compound	symmetry	expt.	functional	volume [Å³ per atom]
umangite (Cu3Se2)	-	volume = 17.56 Å³/atom (diffraction)	PBEsol	17
CdI2-type hafnium diselenide	-	-	SevenNet-l3i5+D3(BJ) (machine-learned potential)	24
Ag2Cu2Al intermetallic	#107	-	PBEsol	14
Be3Mg intermetallic	#187	-	PET-OMAD-S (machine-learned potential)	11
ZrPtS4	Imma	-	rev-vdW-DF2	21
Cd3 Ga2 Ge1 O8	#8	-	SevenNet-0 (machine-learned potential)	13
cesium thallium titanium fluoride (CsTlTiF6)	#156	-	PBE	20
Cd5 S1 Te4	#8	-	Stillinger-Weber (force field)	32
Ge1 Si3 Zr2	#6	-	PBEsol	17
indium aluminum phosphide (In3AlP4)	#38	-	LDA	24
rubidium copper titanium phosphide (RbCuTiP2)	#115	-	PBEsol	24
tungsten molybdenum sulfide (WMoS4)	#8	-	PBE+D3(BJ)	17